First-principles data

CsVWO6 [Cc, no. 9] | at 0 K, r²SCAN | largest component of the clamped Pockels tensor: 21.48 pm/V | maximum ratio of clamped n³r to the dielectric constant in the field direction: 7.41 pm/V | constant-strain EO figure of merit n³r in the most favorable direction: 246.8 pm/V
Ag2Al2Te3S [C2, no. 5] | r²SCAN's bands fitted to HSE06's (with spin-orbit coupling) | band-gap energy of the bands employed, from HSE06 with spin-orbit coupling (SOC): 2.05 eV
orthorhombic zinc silicon nitride | DD-RSH-CAM with spin-orbit coupling | calculated energy gap: 5.55 eV
NaPbPd6O8 [Pm-3, no. 200] | DFT (r2SCAN) | E_form: -0.80 eV atom⁻¹
SrCo2Al9 [I41/amd, no. 141] | DFT (r2SCAN) | B0: 100 GPa
Li2GeSe3 [Imm2, no. 44] | DFT (r2SCAN) | electronic dielectric permittivity εel (r2SCAN meta-GGA): 5.36
Cd2B2O5 [P-1], wavelength: 248, thickness: 2000, diameter: 80, bias: 5, gap: HSE06, bands: semilocal | AMSET (on r²SCAN's bands) | electron mobility in the photodiode: 27.4 cm²/Vs | photodiode hole mobility μh: 1.0 cm²/Vs
Sc2Os3Ge [R-3m, no. 166], (0001) facet, a different cut | DFT (r2SCAN) | surface energy: 1.61 J m-2
CdZn2O3 [Cc, no. 9] | DFT (r2SCAN) | lattice thermal conductivity along the a axis at 300 K from the Boltzmann transport equation with r2SCAN: 10.92 W m-1 K-1 | r2SCAN lattice thermal conductivity κL in the b direction at 300 K from the phonon Boltzmann equation: 9.23 W m-1 K-1 | c-axis phonon thermal conductivity κph at T = 300 K (Boltzmann transport equation, r²SCAN meta-GGA): 10.59 W m-1 K-1 | MFP below which phonons contribute 50% of κ_lat at 300 K (r²SCAN, BTE): 59.1 nm | mean κ_lat at 300 K with no phonon–isotope scattering (r2SCAN phonon BTE): 10.59 W m-1 K-1 | proportion of heat-carrying phonon scattering due to four-phonon interactions in an r2SCAN BTE calculation at 300 K: 11.3 %
W2B [P42/mnm] | DFT (r2SCAN) | calculated energy gap: 0.00 eV; vs experiment: W2B (I4/mcm): band gap 0 eV (a metal, no gap)
Bi2TeSe [R-3m, no. 166] | r²SCAN+rVV10 | mean atomic volume: 29.9 Å3/atom
AgBiTi2O6 [R3, no. 146] | hybrid DFT (HSE06) | calculated energy gap: 3.65 eV
SrBiTi2O6 [Fm-3m, no. 225] | DFT (r2SCAN) | transparency bandwidth above the lowest plasmon energy: 0.01 eV | width of the photon-energy range with indefinite permittivity: 0.00 eV | metric chroma (C*): 20 | CIE 1976 lightness (L*): 33 | a* (CIE 1976 L*a*b*): 9 | b*: -18
Ag2ZnGa [Pmm2] | r²SCAN+rVV10 | signed spin polarisation of the current (majority +, minority −): 0.00 % | rms group velocity of electrons at the Fermi energy: 12.48 10⁵ m/s | ħω_p (minimum over directions): 7.60 eV | ρλ: 10.2 10⁻¹⁶ Ω m² | ρλ along the best axis: 9.5 10⁻¹⁶ Ω m² | highest ρλ among the transport axes: 11.0 10⁻¹⁶ Ω m²
LaSc2Te4 [Cmcm], (131) surface | r²SCAN+rVV10 | surface energy: 0.62 J m-2
Zr7S8 [Fm-3m] | DFT (r2SCAN) | E_form: -1.70 eV atom⁻¹
NbO2 (niobium dioxide) [P21/c, no. 14], (100) facet | DFT (r2SCAN) | surface energy: 1.21 J m-2
PtSbAs [Pca21] | hybrid DFT (HSE06) | mean atomic volume: 20.1 Å3/atom
La4YbSi3O13 [P63, no. 173] | DFT (r2SCAN) | B0: 124 GPa
Zn3InPSe3 [R3m, no. 160] | r²SCAN+rVV10 | net magnetic moment μ: 0.00 Bohr magnetons per atom
Ta2Zn3Al14Si [C2/m, no. 12] | DFT (r2SCAN) | D_calc: 5.10 g/cm^3 | cohesive energy per atom: 3.79 eV atom⁻¹ | D(EF): 0.363 per eV per atom
AlTiTaO6 [Pc, no. 7] | BEEF-vdW | mean atomic volume: 10.7 Å3/atom
NaSr2Ge2 [P4/mbm, no. 127], spin-orbit: if heavy | DFT (r2SCAN) | electrical resistivity of a square nanowire 8 nm wide at 300 K (r2SCAN, with any SOC correction): 32.8 μΩ-cm
sillenite Bi12TiO20 | hybrid DFT (HSE06) | calculated energy gap: 3.63 eV; vs experiment: optical gap 2.9 eV (sillenite, approximate absorption edge)
SrZnTaN3 [Cc, no. 9] | hybrid DFT (HSE06) | εs: 12.3
ReB3 (rhenium triboride) [P63/mmc, no. 194] | DFT (r2SCAN) | E_form: -0.01 eV atom⁻¹
Mg3VS4 [Pm-3m, no. 221] | HSE06+D3 | E_form: -1.67 eV atom⁻¹
Hg2CdZnTe4 [I-42m, no. 121] | r²SCAN+rVV10 | B0: 45 GPa
KNaNi2O4 [P21/c, no. 14] | r²SCAN+U (remark: without scattering by spins) | lattice thermal conductivity along the a axis at 300 K from the Boltzmann transport equation with r2SCAN+U: 5.19 W m-1 K-1 | lattice thermal conductivity along the b axis at 300 K (BTE, r2SCAN+U): 9.31 W m-1 K-1 | lattice thermal conductivity along the c axis at 300 K (BTE, r2SCAN+U): 11.39 W m-1 K-1 | maximum directional κL at 300 K from the r2SCAN+U phonon Boltzmann transport equation: 11.40 W m-1 K-1 | r2SCAN+U BTE mean phonon thermal conductivity at 300 K neglecting phonon-isotope scattering: 8.59 W m-1 K-1
TbAu3In2 [P63/mmc, no. 194] | DFT (PBEsol) | E_form: -0.55 eV atom⁻¹
BaZn2P2 [P-3m1, no. 164] | DFT (r2SCAN) | mean atomic volume: 22.1 Å3/atom; vs experiment: BaZn2P2 (I4/mmm): volume 21.37 Å³/atom (diffraction)
L10 TaIr | DFT (PBEsol) | mean atomic volume: 15.6 Å3/atom; vs experiment: TaIr (Pmma): volume 15.47 Å³/atom (diffraction)